Gd3VO7 in C2221; r²SCAN; largest spin moment within a sphere 6.86 μB; mean spin splitting in the top 1 eV of filled states 0.014 eV; mean spin splitting in the bottom 1 eV of empty states 0.003 eV; best other order less best altermagnet 0.0 meV per magnetic atom
Ba$_2$CoBr$_6$ in P2$_1$/c, #14; r2SCAN+U+rVV10; largest spin moment within a sphere 2.67 μB; mean spin splitting in the top 1 eV of filled states 0.017 eV; mean spin splitting in the bottom 1 eV of empty states 0.003 eV; best other order less best altermagnet 0.5 meV per magnetic atom
CsCr(SeO4)2 in P-3; r²SCAN; largest spin moment within a sphere 2.41 μB
La2FeGe3 in Fmmm; r²SCAN; largest spin moment within a sphere 2.54 μB
Tl$_3$CeY$_2$Te$_6$ in C2/m, #12; r2SCAN+rVV10; largest spin moment within a sphere 1.05 μB
ZrMn$_6$Sn$_6$ in P6/mmm, #191; r²SCAN; largest spin moment within a sphere 3.63 μB; best other order less best altermagnet -128 meV per magnetic atom; vs experimental value: ordered moment = 2.11 μB (powder, for Mn, 2 K, neutron diffraction)
Sr$_2$MnIr$_4$Ge$_3$ in P$\bar{4}$m2, #115; r²SCAN; largest spin moment within a sphere 3.71 μB
ScMnIn$_5$ in P4/mmm, #123; r²SCAN; largest spin moment within a sphere 3.61 μB
Co2WAl in P4/mmm; r²SCAN; largest spin moment within a sphere 1.17 μB
Rb$_3$Ag$_2$MnCl$_9$ in P$\bar{3}$m1, #164; r2SCAN+U+rVV10; largest spin moment within a sphere 4.16 μB
TaFeB in Pmma; r²SCAN; largest spin moment within a sphere 1.60 μB; best other order less best altermagnet -11 meV per magnetic atom
BaMoO3 in P4/mmm; r2SCAN+U; largest spin moment within a sphere 1.05 μB